Q: What does GGA-PBE give for Ba₂Mn₃Fe₁₂Ga₂ (R3̄m, no. 166)?
A: The lattice parameter a is 8.778 Å and the length of lattice vector c is 12.35 Å.

Task: estimate the r2SCAN meta-GGA result for MgZn₆O₇ (C2/m, no. 12) (under uniaxial strain of -1.2% in the [010] direction) (remark: doubtful).
Answer: hole effective mass (harmonic mean over directions) 0.883 m_e

Task: estimate the GGA-PBEsol result for ScYOsMg (F4̄3m, no. 216).
Answer: calculated E_gap 0.00 eV

Task: estimate the PET-MAD-S 1.6 (machine-learned potential) result for Ge5SiN8 (I-4).
Answer: formation energy -0.31 eV/atom

Q: What does SevenNet-l3i5 (machine-learned potential) give for In3PAs2 (I-4m2) (-1.5% biaxial strain in the (001) plane)?
A: The strain energy is 3.052 meV/atom and the average in-plane stress (tensile positive) is -1.153 GPa.

Q: What does PBE+D3 give for CdHgI4 (P-4m2) (-2.25% biaxial strain in the (001) plane)?
A: The strain energy is 3.028 meV/atom and the average in-plane stress (tensile positive) is -0.552 GPa.

Q: What does GGA-PBEsol give for Mg2CdZnS4 (P4/mmm)?
A: The softest optical mode frequency at q = 0 (negative if unstable) is -33.98 cm^-1.

Q: What does PW91 give for Sc₄AlInN₆ (Pm, no. 6) (remark: doubtful)?
A: The hole effective mass (harmonic mean over directions) is 0.657 m_e.

Task: estimate the r2SCAN meta-GGA result for Fe₃Sn (Fm3̄m, no. 225) (ferromagnetic (110) sheets with alternating magnetization).
Answer: density of electronic states g(E) within roughly 0.4 eV on either side of the Fermi level 0.711 states/eV per atom, maximum local spin moment 2.938 Bohr magnetons and total energy with respect to the ferromagnetically initialised solution 154.8 meV per Fe atom
Experimentally, Fe3Sn (P63/mmc) has an ordered moment of 2.27 μB (single crystal, for Fe, 2 K, SQUID saturation magnetisation per Fe).

Q: What does PET-OMat-S (machine-learned potential) give for TbCoAgB₂ (I4̄m2, no. 119) (remark: without LO-TO splitting)?
A: The maximum zone-center phonon frequency (no LO-TO splitting) is 641 cm^-1.

Task: estimate the PET-MAD-S 1.6 (machine-learned potential) result for LaPt2Si (R-3m).
Answer: mean atomic volume 20.1 Å^3/atom

Task: estimate the GGA-PBEsol result for CuCoTiO₄ (Imma, no. 74) (biaxial ε_∥ = -1%, (001) plane).
Answer: lattice parameter a 5.742 Å, cell parameter along the b axis 5.856 Å, length of lattice vector c 8.145 Å, crystal density 5.683 g/cm³, mean NN distance 1.937 Å and min. Ti–1NN distance 1.971 Å

Q: What does DFT-LDA give for KCo₂Zn₉ (P6/mmm, no. 191) (6 GPa)?
A: The calculated E_gap is 0.00 eV.

Task: estimate the GGA-PBE result for NaGe₂N₃ (Cmc2₁, no. 36).
Answer: mean atomic volume 12.6 Å^3/atom

Task: estimate the rSCAN result for YCl3 (P63/m).
Answer: conduction-band effective mass 1.28 m_e

Q: What does optB88-vdW give for Lu₂AgTl (Fm3̄m, no. 225) (3 GPa)?
A: The mean atomic volume is 23.1 Å^3/atom.

Q: What does DFT-LDA give for PbGe₇ (P3m1, no. 156)?
A: The formation energy is 0.13 eV/atom.

Task: estimate the SevenNet-l3i5 (machine-learned potential) result for CuAuO2 (R-3m).
Answer: mean atomic volume 14.5 Å^3/atom

Q: What does PET-OMat-S (machine-learned potential) give for Ba₂SbVO₆ (P4/mmm, no. 123)?
A: The G_Hill is 91.01 GPa, the polycrystalline Young's modulus (Hill) is 222.9 GPa, the elastic tensor component C11 is 276.2 GPa, the elastic tensor component C12 is 80.15 GPa, the elastic tensor component C13 is 73.02 GPa and the elastic tensor component C33 is 217.2 GPa.

Task: estimate the PET-OMat-S (machine-learned potential) result for Co₂Pd₂Ni (R3m, no. 160).
Answer: elastic tensor component C44 61.38 GPa, ν (Hill average) 0.320, longitudinal sound speed in the polycrystalline material 5.303 km/s, transverse elastic wave velocity in the polycrystal 2.727 km/s and θ_D^el 388.5 K

Task: estimate the PBE+D3(BJ) result for Mg₃Zn₂Se₅ (Immm, no. 71).
Answer: mean atomic volume 19.5 Å^3/atom

Q: What does GGA-PBE give for NaLiIr2O4 (P2/m) (-2.4% biaxial strain in the (010) plane)?
A: The longest Ir bond length in the first coordination shell is 2.103 Å and the (010) out-of-plane strain is 1.339 %.

Q: What does Stillinger-Weber (force field) give for CdZnS2 (Cm) (+1% uniaxial strain along [001], other dimensions held)?
A: The strain energy is 0.817 meV/atom and the applied uniaxial stress (σ > 0 for tension) is 1.134 GPa.

Task: estimate the r2SCAN meta-GGA result for In3MnNi2O9 (Cmcm).
Answer: calculated lowest unoccupied minus highest occupied band energy on the Brillouin-zone sampling grid (can exceed the band gap, 0 if smaller than 0.1 eV) 0.22 eV

Q: What does GGA-PBEsol give for Ag₃NaS₂ (Ibam, no. 72)?
A: The mean atomic volume is 22.6 Å^3/atom.
Experiment gives Ag3NaS2 (Fd-3m) a volume of 19.66 Å³/atom (diffraction).

Q: What does GGA-PBEsol give for NaIO₂F₂ (Cmcm, no. 63) (biaxial ε_∥ = +2.4%, (010) plane)?
A: The softest optical mode frequency at q = 0 (negative if unstable) is 53.39 cm^-1, the mean high-frequency relative permittivity is 2.705 and the direction-averaged n(0) is 1.645.

Q: What does r2SCAN meta-GGA give for Au3TaS2Te2 (Cmm2) (-2.4% biaxial strain in the (010) plane)?
A: The mean atomic volume is 27.5 Å^3/atom.

Q: What does rVV10 give for Pt3SSe5 (P3m1) (remark: doubtful: it includes the strain energy of another functional's geometry)?
A: The formation energy is -0.35 eV/atom.

Task: estimate the DFT-LDA result for Cr3SnN (R-3m).
Answer: net spin moment 0.00 Bohr magnetons per atom

Task: estimate the DFT-LDA result for Cs₂SeBr₆ (Fm3̄m, no. 225) (remark: doubtful: it includes the strain energy of another functional's geometry).
Answer: formation energy -1.27 eV/atom

Q: What does GGA-PBEsol give for SnGe3Si12 (R3m) (+1.5% biaxial strain in the (0001) plane, other dimensions held)?
A: The strain energy is 5.725 meV/atom and the average in-plane stress (tensile positive) is 2.850 GPa.

Task: estimate the PBEsol+D3(BJ) result for 4H-SiC (relaxed from P63mc).
Answer: θ_D^el 1146 K
When SiC (P63mc) is measured, the Debye temperature is 1300 K (4H, 300 K).